Simulation summary

compound  space group  case  theory  remark  result  measured
H<sub>4</sub>PbNCl<sub>3</sub>  R3  -  DD-RSH-CAM  -  calculated electronic band gap 4.83 eV  -
CaCoSn intermetallic  P4/nmm  -  SevenNet-l3i5 (machine-learned potential)  -  bulk modulus B<sub>0</sub> 48 GPa  -
SrAl4O7  C2/c  -  DFT (PBEsol)  -  minimum optical phonon frequency ω<sub>min</sub> at the Γ point (imaginary modes negative) 96.31 cm⁻¹; relative permittivity ε<sub>r</sub> (electronic contribution, averaged over directions) 2.842; directionally averaged long-wavelength refractive index 1.686  refractive index = 1.614 (at 589 nm, least principal value)
La<sub>2</sub>C<sub>2</sub>P<sub>4</sub>ClF  Pm  -  DFT (PBEsol)  -  calculated electronic band gap 0.00 eV  -
LaRhBN  P4/nmm  -  DFT (PBEsol)  -  bulk modulus B<sub>0</sub> 181 GPa  -
cadmium sulfide CdS  P6<sub>3</sub>mc  -  DFT (PBEsol)  without LO-TO splitting  maximum zone-center phonon frequency (no LO-TO splitting) 296 cm⁻¹  CdS (F-43m): highest zone-centre phonon = 246 cm⁻¹ (film, 4.1 nm, 100 K, in situ resonant Raman)
tantalum silicide Ta<sub>3</sub>Si<sub>4</sub>  I4/mmm  -  DFT (PBEsol)  -  volume 15.0 Å3/atom  -
Cs<sub>2</sub>MoOBr<sub>5</sub>  I4mm  (001) plane strained biaxially by -1.5%  AM05  -  largest single-site spin moment (m<sub>max</sub>) 0.823 μ_B; E<sub>strain</sub> 0.730 meV per atom; average in-plane stress (σ<sub>xx</sub> + σ<sub>yy</sub>)/2 (tensile > 0) -0.234 GPa  -
Ag<sub>2</sub>CdSiSe<sub>4</sub>  I-42m  -  DFT (PBEsol)  -  heat of formation -0.32 eV per atom  -
Ag<sub>2</sub>BC<sub>2</sub>  I4/mmm  -  PET-OMat-S (machine-learned potential)  -  C44 7.27 GPa; Poisson's ratio (Voigt–Reuss–Hill average) 0.387  -
zinc-blende MgSe  F-43m  +1.2% biaxial strain in the (001) plane  HSE06 hybrid DFT  -  calculated electronic band gap 3.56 eV  unstrained MgSe (zincblende, F-43m): band gap = 4.0 eV
barium lanthanum zinc germanide BaLaZn<sub>2</sub>Ge<sub>2</sub>  P-3m1  -  r2SCAN meta-GGA  -  heat of formation -0.69 eV per atom  -
wurtzite BeO  P63mc  +3.6% shear strain between [0001] and [1-100]  DFT (PBEsol)  -  E<sub>strain</sub> 3.818 meV per atom; shearing stress (τ) 4.919 GPa  -
yttrium indium gallium nitride YIn<sub>2</sub>Ga<sub>2</sub>N<sub>5</sub>  Imm2  -  HSE06 hybrid DFT  -  calculated E<sub>g</sub>^dir 1.724 eV; direction-averaged hole mass m<sub>h</sub> (harmonic mean) 0.596 m_e  -
In<sub>6</sub>N<sub>3</sub>S<sub>2</sub>O  C2/m  -  r2SCAN meta-GGA  -  ρ 6.997 g/cc; mean NN distance 2.380 angstrom; a-axis lattice constant 6.110 angstrom; cell parameter along the b axis 10.76 angstrom; unit-cell parameter c 6.172 angstrom; conventional-cell β 108.5 deg  -
Cu3Au-type NiPt<sub>3</sub>  -  -  r2SCAN meta-GGA  -  a-axis lattice constant 3.852 angstrom; ρ 18.70 g/cc; mean NN distance 2.724 angstrom  -